At the DFT (PBE) level, BaTiO2S (Pm) shows a static permittivity of 29.2.

At the SevenNet-l3i5+D3(BJ) (machine-learned potential) level, Al₂CS (No. 160) shows a bulk modulus of 112 GPa.

At the DFT (PBEsol) level, Hf2ZrCN2 (P-3m1) (+3% uniaxial strain along [0001]) shows a density of states within about 0.2 eV of the Fermi level of 0.265 states/eV per atom, an energy relative to the unstrained cell of 12.59 meV/atom and a uniaxial stress, positive in tension of 11.44 GPa.

According to PET-OMat-S+D3(BJ) (machine-learned potential), Mg₃HgS₃Se (No. 6) has an energy of formation of -1.12 eV/atom.

At the DFT (PBEsol) level, Ni₃Si (trinickel silicide) (No. 221) (+2.4% biaxial strain in the (111) plane) shows a computed band gap of 0.00 eV. Experiment gives unstrained Ni3Si (Pm-3m) a band gap of 0 eV (metallic, no gap).

According to rSCAN, TiMoS₄ (No. 187) (remark: doubtful) has a density of states within about 0.2 eV of the Fermi level of 0.154 states/eV per atom.

At the DFT (PBE) level, ordered HgS₀.₅Se₀.₅ (No. 115) shows a bulk modulus of 46 GPa.

According to DFT (LDA), B2 rhodium aluminide (at 2.5 GPa) has a volume of 12.7 Å³/atom.

At the PBE0@PBE level, NaTaO3 (R-3) shows a computed smallest direct gap of 7.272 eV. When NaTaO3 (Pnma) is measured, the optical gap is 4.0 eV (at room temperature, from the onset of optical absorption).

According to PBE+D3, CuAg₂TeS₃I (No. 8) has an energy of formation of -0.19 eV/atom.

At the DFT (LDA) level, hexagonal InGaO3 (P63/mmc) (-4.5% biaxial strain in the (11-20) plane) shows a lattice constant a of 3.237 Å, a lattice constant c of 11.41 Å, a density of 7.123 g/cm³, a mean distance to the nearest neighbour of 1.926 Å, a shortest distance from Ga to its first shell of neighbours of 1.878 Å and a longest distance from Ga to its first shell of neighbours of 1.932 Å. As measured, unstrained InGaO3 (P63/mmc) has a = 3.31, c = 12.039 Å (database record of J. Inorg. Nucl. Chem. 30).

According to DFT (PBEsol), TiCoNiAl (Pmmm) has an energy of formation of -0.54 eV/atom.

According to DFT (PBEsol), a sheet of Li3AlGa2S6 has a mean in-plane Young's modulus of the sheet of 40.90 N/m.

According to DFT (PBEsol), ordered PbS₀.₅Se₀.₅ (No. 166) (+4.5% biaxial strain in the (0001) plane) has a lowest optical phonon at the zone centre (negative if imaginary) of -36.50 cm⁻¹.

According to DFT (PBEsol), Rb₂KNbO₈ (No. 121) has a lowest optical phonon at the zone centre (negative if imaginary) of 40.70 cm⁻¹.

According to DFT (PBEsol), ordered Hf₀.₇₅Zr₀.₂₅Mo₂ (No. 160) (+1.6% biaxial strain in the (0001) plane) has a volume of 17.9 Å³/atom.

At the DFT (PBEsol) level, BaCaMgTeO₆ (No. 216) (on the lattice of BaSrMgTeO6) (remark: doubtful) shows a hole mass (harmonic mean over directions) of 1.132 m_e.

According to DFT (PBE), Zr₃Sn₃N₈ (No. 174) has an energy of formation of -0.51 eV/atom.

According to SevenNet-l3i5 (machine-learned potential), TaTi₂C₃ (No. 187) has a volume of 12.5 Å³/atom.

According to DFT (PBEsol), CuBr (copper(I) bromide) (No. 205) (at 6 GPa) (remark: without LO-TO splitting) has a top optical phonon of 237 cm-1. Measurements on CuBr (F-43m) at ambient pressure find a highest zone-centre phonon of 138 cm⁻¹ (single crystal, 80 K, Raman).

According to PBE0@PBE, MoSeTe (No. 156) (+0.75% biaxial strain in the (0001) plane) has a computed smallest direct gap of 1.831 eV.

At the r2SCAN+D3(BJ) level, LuS (P63/mmc) shows an energy of formation of -2.13 eV/atom. Experimentally, LuS (Fm-3m) has a formation enthalpy of -416.6 kJ/mol, or -2.159 eV/atom (powder, 298 K, Knudsen effusion mass spectrometry with Gibbs-Duhem integration).

According to MACE-MPA-0 (machine-learned potential), BaSrCu₂O₄ (No. 38) (remark: without LO-TO splitting) has a top optical phonon of 557 cm-1.

At the DFT (LDA) level, TaSn2Te6 (P-3m1) shows a computed band gap of 0.00 eV.